DFT results

PET-OMAD-S (machine-learned potential) run on PbZnSnSe4 [I-4], -2% uniaxial strain along [001] finished: ΔE vs. the undeformed cell = 0.811 meV/atom, applied uniaxial stress (σ > 0 for tension) = -0.298 GPa
MS2 run on ZnGeN2 [R3m], +2% uniaxial strain along [0001], other dimensions held finished: calculated E_g = 0.00 eV [experimental value: unstrained ZnGeN2 (Pna21): band gap 3.2 eV]
HSE06@PBE run on ordered In₀.₅Al₀.₅Sb [P3m1, no. 156] finished: calculated E_g = 0.95 eV
PBE run on MoTaS₂Se₂, nanosheet, strained +0.5% along both in-plane axes finished: electronic density of states near the Fermi level (within about 0.2 eV) = 0.392 states/eV per atom, ΔE vs. the undeformed cell = 0.622 meV/atom, mean in-plane 2D stress (positive = tensile) = 0.676 N/m
AM05 run on FeScGe [P6̄2m, no. 189] finished: net magnetization = 0.59 μ_B/atom
RPBE run on SnZrS₂Se₂, nanosheet, strained +2% along both in-plane axes finished: calculated minimum vertical band gap = 0.799 eV
PBE+D3(BJ) run on L-SbOF (remark: doubtful) finished: c = 5.485 angstrom [experimental value: a = 8.873, b = 4.099, c = 5.483 Å (diffraction, on the paper's own axes)]
rev-vdW-DF2 run on La₂BeSb₂Te [P6̄m2, no. 187], under 3 GPa pressure finished: calculated E_g = 0.25 eV
r2SCAN run on PtSe [P4₂/mmc, no. 131] finished: single-crystal elastic constant C33 = 271.2 GPa, single-crystal elastic constant C44 = 18.40 GPa, ν (Hill average) = 0.401, longitudinal acoustic velocity (polycrystalline average) = 3.804 km/s, shear sound speed (polycrystalline) = 1.550 km/s, Debye characteristic temperature from elastic data = 187.4 K
HSE06 run on ordered Lu₂CTe₀.₅Se₀.₅ [R3m, no. 160] finished: calculated minimum vertical band gap = 0.678 eV
PBE run on HfCaO₂S [P4/mmm, no. 123], under 3 GPa pressure finished: V/N = 16.7 Å3/atom
HSE06 run on AgCuGa2Se4 [I-4] finished: calculated E_g = 1.25 eV
rVV10 run on SnMgO2 [P4mm] finished: average electron effective mass = 0.52 m_0
PBE run on Sc4In3N7 [R-3m], +2% biaxial strain in the (0001) plane finished: V/N = 12.5 Å3/atom
PBE run on AlGa₂ScO₆ [R3̄, no. 148], R3̄ ordered phase, 0% dissimilar pairs finished: V/N = 10.2 Å3/atom
PET-MAD-S 1.6 (machine-learned potential) run on HfCuN₂ [P3m1, no. 156] finished: single-crystal elastic constant C44 = 32.51 GPa, ν (Hill average) = 0.350, longitudinal acoustic velocity (polycrystalline average) = 5.563 km/s, shear sound speed (polycrystalline) = 2.669 km/s, Debye characteristic temperature from elastic data = 395.7 K
PBEsol run on B2 LuAu [Pm-3m] finished: electronic density of states near the Fermi level (within about 0.2 eV) = 0.479 states/eV per atom, average band velocity magnitude at E_F = 7.128 10⁵ m/s, isotropic shear modulus μ (Hill approximation) = 42.22 GPa, modulus of elasticity (Hill average) = 112.0 GPa, single-crystal elastic constant C11 = 153.8 GPa, single-crystal elastic constant C12 = 84.25 GPa
LDA run on ordered Ga₀.₇₅Al₀.₂₅N [Pm, no. 6], under 4 GPa pressure finished: average electron effective mass = 0.24 m_0
PBE+D3(BJ) run on ordered WSe₁.₂₅Te₀.₇₅ [P3m1, no. 156], under biaxial strain of -1.5% in the (0001) plane finished: strain along the (0001) plane normal = 0.621 %
PBE run on chalcopyrite SnMgP₂ (remark: without LO-TO splitting) finished: highest Γ-point phonon frequency = 350 cm⁻¹
r2SCAN run on ordered Mg₀.₄Zn₀.₆O [Imm2, no. 44], under biaxial strain of +1% in the (001) plane finished: ΔE vs. the undeformed cell = 0.806 meV/atom, average in-plane stress (tensile positive) = 0.946 GPa
SCAN run on NbHf₂TiO₈ [Pmmm, no. 47], +2.4% (100) biaxial strain, out-of-plane dimension fixed finished: net magnetization = 0.04 μ_B/atom
MEAM (force field) run on hcp Co [P6₃/mmc, no. 194], under biaxial strain of -1.5% in the (0001) plane finished: lowest q = 0 optical phonon frequency ν_opt (minus sign if imaginary) = 154.6 cm⁻¹
PBE run on ordered Ga₀.₇₅Al₀.₂₅P₀.₇₅Sb₀.₂₅ [Amm2, no. 38] finished: V/N = 23.1 Å3/atom